{"formula": "AuGaTe2", "sg": "R3m", "xc": "PET-OMat-S (machine-learned potential)", "elastic constant C44 [GPa]": 11.60, "Poisson's ratio (Hill average)": 0.369, "longitudinal speed of sound in a polycrystal [km/s]": 2.904, "transverse speed of sound in a polycrystal [km/s]": 1.322, "elastic Debye temperature [K]": 139.9}
{"formula": "rock-salt ScSb", "xc": "PBEsol", "volume [Å³ per atom]": 24.5, "experiment": "volume = 25.14 Å³/atom (diffraction)"}
{"formula": "ordered Ga0.25In0.75N", "sg": "#156", "xc": "LDA", "volume [Å³ per atom]": 14.1}
{"formula": "B2O3", "sg": "#167", "case": "biaxially strained by +2% in the (0001) plane", "xc": "rev-vdW-DF2", "energy relative to the unstrained cell [meV/atom]": 7.524, "mean in-plane stress, positive in tension [GPa]": 6.192}
{"formula": "In2SeS", "sg": "P-6m2", "xc": "PBE+D3", "volume [Å³ per atom]": 28.4}
{"formula": "HfRu2N3", "sg": "#164", "xc": "SevenNet-0 (machine-learned potential)", "remark": "doubtful: it relaxed to a cell whose proportions differ from the given one's by over 8%", "volume [Å³ per atom]": 11.2}
{"formula": "CaIrS2O", "sg": "#63", "case": "P = 2.5 GPa", "xc": "r²SCAN", "volume [Å³ per atom]": 15.9}
{"formula": "ordered Hf0.5Ti0.5O2", "sg": "#7", "xc": "PBE", "calculated smallest direct gap [eV]": 3.002}
{"formula": "Cd4SnSiO8", "sg": "#216", "xc": "r²SCAN", "electron effective mass [electron masses]": 0.23}
{"formula": "Sr3Ti2SnO9", "sg": "#123", "case": "uniaxial [100] strain of +2.4%, laterally clamped", "xc": "rigid-ion Morse (force field)", "energy relative to the unstrained cell [meV/atom]": 5.494, "uniaxial stress, positive in tension [GPa]": 5.607}
{"formula": "ordered In0.5Ga0.5N", "sg": "#156", "case": "uniaxial [1-100] strain of +1.5%, laterally clamped", "xc": "PET-MAD-S 1.6 (machine-learned potential)", "energy relative to the unstrained cell [meV/atom]": 2.321, "uniaxial stress, positive in tension [GPa]": 3.705}
{"formula": "NiAgIn", "sg": "#194", "xc": "PBEsol", "volume [Å³ per atom]": 16.1}
{"formula": "ordered Sc0.25Ga0.75N", "sg": "#187", "xc": "GW (G₀W₀@PBE)", "calculated band gap [eV]": 1.63}
{"formula": "rhombohedral GeTe", "xc": "PBEsol", "volume [Å³ per atom]": 26.1, "experiment": "GeTe (Fm-3m): volume = 27.27 Å³/atom (diffraction)"}
{"formula": "omega-Zr", "sg": "#191", "xc": "PW91", "bulk modulus [GPa]": 99, "experiment": "bulk modulus = 104 GPa (ultrasonic interferometry at 6.9-10.9 GPa)"}
{"formula": "ordered Sc0.5Al0.5N", "sg": "#141", "case": "biaxially strained by +0.8% in the (001) plane", "xc": "PBEsol", "volume [Å³ per atom]": 10.0}
{"formula": "Cu2ZnSnS4", "sg": "I-4", "case": "+3% shear strain between [001] and [110]", "xc": "PET-MAD-S 1.6+D3(BJ) (machine-learned potential)", "energy relative to the unstrained cell [meV/atom]": 2.137, "shear stress [GPa]": 1.224}
{"formula": "WReS3Se", "sg": "P3m1", "xc": "PBE", "magnetic moment [μB per atom]": 0.08}
{"formula": "W2Se3Te", "case": "sheet, +0.8% biaxial strain in its plane", "xc": "HSE06", "remark": "doubtful", "ionization energy [eV]": 5.18}
{"formula": "ordered Ga0.5Al0.5As", "sg": "#10", "case": "lattice parameters set to GaAlP2 values", "xc": "PBEsol", "mean distance to the nearest neighbour [Å]": 2.366, "mean distance from the As site to its 4 nearest neighbours [Å]": 2.372}
{"formula": "YAl3N4", "sg": "Pm-3m", "xc": "PET-MAD-S 1.6 (machine-learned potential)", "volume [Å³ per atom]": 10.3}
{"formula": "Ni2Pt2GeSi3", "sg": "Pm", "xc": "PBE", "volume [Å³ per atom]": 14.2}
{"formula": "HfO2", "sg": "#137", "case": "P = 8 GPa", "xc": "PBE", "lattice constant a [Å]": 3.552, "lattice constant c [Å]": 5.123, "density [g/cm³]": 10.81, "mean distance to the nearest neighbour [Å]": 2.061, "shortest distance from Hf to its first shell of neighbours [Å]": 2.061, "longest distance from Hf to its first shell of neighbours [Å]": 2.061, "experiment": "HfO2 (phase not stated) at ambient pressure: density = 10.2 g/cm³"}
{"formula": "ZrNb2Mo3N6", "sg": "#156", "xc": "PBEsol", "density of states within about 0.4 eV of the Fermi level [states/eV per atom]": 0.375}
{"formula": "WMo3S4Te4", "sg": "#6", "case": "biaxially strained by -3% in the (001) plane", "xc": "rev-vdW-DF2", "remark": "doubtful", "electron effective mass [electron masses]": 0.51}
{"formula": "Li4ZrTiSi2O10", "sg": "#99", "case": "biaxially strained by -1.2% in the (001) plane", "xc": "LAK", "hole mass (harmonic mean over directions) [m_e]": 1.641, "energy relative to the unstrained cell [meV/atom]": 2.323, "mean in-plane stress, positive in tension [GPa]": -2.757}
{"formula": "ordered Al1.5Ga0.5S3", "sg": "#146", "case": "uniaxial [0001] strain of +2.25%, laterally clamped", "xc": "PBEsol", "energy relative to the unstrained cell [meV/atom]": 4.352, "uniaxial stress, positive in tension [GPa]": 3.879}
{"formula": "ordered Sn0.75Ge0.25O2", "sg": "#12", "xc": "PBE+rVV10L", "formation energy [eV per atom]": -1.71}
{"formula": "FeCoPt", "sg": "C2/m", "case": "+1% biaxial strain in the (100) plane", "xc": "MACE-MPA-0 (machine-learned potential)", "volume [Å³ per atom]": 13.4}
{"formula": "Hf3N4", "sg": "#227", "xc": "PBE", "remark": "doubtful", "mean electronic relative permittivity": 8.654, "long-wavelength refractive index (mean over directions)": 2.942}
{"formula": "GaInAsN", "sg": "#25", "xc": "PBEsol", "remark": "without LO-TO splitting", "highest zone-center phonon [cm⁻¹]": 443}
{"formula": "SbRuFe2O6", "sg": "#146", "xc": "PBE", "density [g/cm³]": 6.213, "mean distance to the nearest neighbour [Å]": 1.997, "lattice constant a [Å]": 5.283, "lattice constant c [Å]": 14.28, "mean distance from the Sb site to its 6 nearest neighbours [Å]": 2.245}